According to r²SCAN+D3(BJ), Cs3BS3 (P6_3/m) has a heat of formation of -1.3 eV per atom. In experiments on AlAs (F-43m), the band gap is 2.16 eV. According to HLE17, AlAs (P4_2/mnm) has a calculated E_g of 2.2 eV. At the DFT (r2SCAN) level, WTa2V3C3 (P3m1) shows a heat of formation of -0.5 eV per atom. At the r²SCAN+SOC level, Zr2BaAs2 (I4/mmm) shows an atomic volume of 27 Å3/atom. Experimentally, unstrained ZnSe (wurtzite, P63mc) has a band gap of 2.8 eV (0 K, direct). According to DD-RSH-CAM, 2H-ZnSe (+2% (11-20) biaxial strain, out-of-plane dimension fixed) has a calculated direct band gap of 2.603 eV. According to HISS, SnPb2STe2 (P3m1) (at p = 1.5 GPa) has a calculated direct band gap of 0.736 eV. At the DFT (r2SCAN) level, Ga4InN5 (Immm) shows a heat of formation of -0.1 eV per atom. According to hybrid DFT (HSE06), Sn2MgBeAs4 (I-4) has a calculated E_g of 1.2 eV. At the PET-MAD-S 1.6 (machine-learned potential) level, Mo3Ti2Ta (P4/mmm) shows an incompressibility of 164 GPa. According to MACE-MPA-0 (machine-learned potential), Bi2Pd8PtNi (C2/m) has a G_H of 32.47 GPa, a Hill-averaged Young's modulus of 90.65 GPa, a largest normal-mode wavenumber at the simulation cell's Brillouin-zone center of 184.6 cm^-1, a formation energy referenced to the C2/m phases of PtPd4Bi and NiPd4Bi of -0.522 meV/atom, an isotropic Poisson ratio (VRH) of 0.396 and a longitudinal sound velocity v_l (polycrystalline) of 3.844 km/s. According to MACE-MPA-0+D3(BJ) (machine-learned potential), AgHg2InSeS3 (Cm) has a G_H of 10.66 GPa, a Hill-averaged Young's modulus of 29.92 GPa, a largest normal-mode wavenumber at the simulation cell's Brillouin-zone center of 289.6 cm^-1, a formation energy referenced to the I-42m phases of AgHg2InS4 and AgHg2InSe4 of 1.779 meV/atom, an isotropic Poisson ratio (VRH) of 0.404 and a longitudinal sound velocity v_l (polycrystalline) of 3.229 km/s. According to DFT-PBEsol, Al3CuNbTi (R3m) has a heat of formation of -0.4 eV per atom. According to DFT (r2SCAN), HgTlGaSnBr4 (Cm) has an avg. NN distance at the Ga site (5 neighbors) of 3.009 Å. According to PET-OMat-S (machine-learned potential), SnMgF6 (Fm-3m) (at p = 16 GPa) has an atomic volume of 14 Å3/atom. According to DFT (LDA), Sn2PbZnP3Sb (P1) has an atomic volume of 26 Å3/atom. At the DFT (LDA) level, Pd3Cu5 (Cmmm) (+0.8% uniaxial strain along [001]) (remark: doubtful) shows a density of states within about 0.2 eV of the Fermi energy of 0.409 states/eV per atom. At the r²SCAN+D3(BJ)-ATM level, Sn2LiKBr6 (R3) shows a direction-averaged hole mass m_h (harmonic mean) of 0.582 m_e. As measured, CuBiS2 (Pnma) at ambient pressure has a thermal conductivity of 0.5 W/(m K) (300 K). At the DFT (r2SCAN) level, CuBiS2 (Pnma) (at 4.5 GPa) shows a lowest optical-branch frequency at the BZ center (negative for an imaginary mode) of 23.91 cm^-1, an isotropic average of the lattice thermal conductivity tensor at 300 K of 3.574 W/(m·K) and a κ_l,avg (300 K, no isotope scattering) of 3.583 W/(m·K). At the PET-OMat-S (machine-learned potential) level, InRu2Ti (Fm-3m) shows a longitudinal sound velocity v_l (polycrystalline) of 5.335 km/s, a v_t (polycrystal) of 2.617 km/s and a θ_D^el of 349.1 K. According to MACE-MPA-0 (machine-learned potential), Mg5OSe4 (Immm) (remark: without LO-TO splitting) has a top zone-centre optical mode of 370 cm^-1. According to DFT-PBEsol, half-Heusler PdZrGe has a heat of formation of -0.8 eV per atom. According to PET-OMAD-S (machine-learned potential), KSiH3 (P2_1/m) (remark: without LO-TO splitting) has a top zone-centre optical mode of 1842 cm^-1. According to DFT (r2SCAN), Cu7AgP4 (P-43m) has a calculated E_g of 0.0 eV. At the DFT-PBEsol level, KNO2 (Imm2) shows a lowest optical-branch frequency at the BZ center (negative for an imaginary mode) of 95.96 cm^-1.